HSE06 gives monoclinic SnSr2B6S12 (space group Cc) a theoretical minimum direct band gap of 2.71 eV and a theoretical band gap in the presence of spin-orbit coupling of 2.70 eV.

r2SCAN, of the electrons alone, at long wavelengths gives rhombohedral PtK4Te2 (space group R-3m) a refractive index anisotropy (Δn) of 0.368 and a refractive index n of 2.007.

r²SCAN predicts that Ba3ZrO5 (space group Immm) has a theoretical electronic band gap of 3.0 eV.

r²SCAN gives Sr3TeO4Br2 (space group Amm2) an electronic contribution to the dielectric constant from r2SCAN of 3.44.

r2SCAN+rVV10 gives tetragonal BiNaCs2Cl6 (space group I4/m) a highest Γ-point phonon frequency without LO–TO splitting of 283 cm⁻¹, a wavenumber of the most intense Raman band in the 120–400 cm⁻¹ region of 283 cm⁻¹, a differential Raman cross-section per unit volume of the most intense peak between 120 and 400 cm⁻¹ of 122.8 10⁻⁹ per cm and steradian, a combined scattering efficiency of all Raman peaks from 120 to 400 cm⁻¹ (longitudinal optical phonons omitted) of 127.7 10⁻⁹ per cm and steradian and an area of the dominant Raman band in the 120–400 cm⁻¹ window normalised to the whole-spectrum area of 18 %. Measurements on BiNaCs2Cl6 (Fm-3m) find a highest zone-centre phonon of 286 cm⁻¹ (film, Raman).

HSE06 predicts that tetragonal ordered AuBr0.5Cl0.5 (space group I41md) has a theoretical electronic band gap of 2.3 eV.

an independent-particle absorption spectrum (r2SCAN+rVV10, shifted to HSE06's gap) gives tetragonal AuCsBr2Cl (space group I4/mmm) a theoretical maximum solar cell efficiency for a film 50 nm thick of 21.2 %, a birefringence Δn at 589 nm of 0.919, a refractive index at a wavelength of 589 nm of 1.13 and a theoretical absorption onset offset E_onset − Eg of 0.04 eV.

r²SCAN gives Ni2BeGa (space group Fm-3m) a net magnetization of 0.0 μB per atom.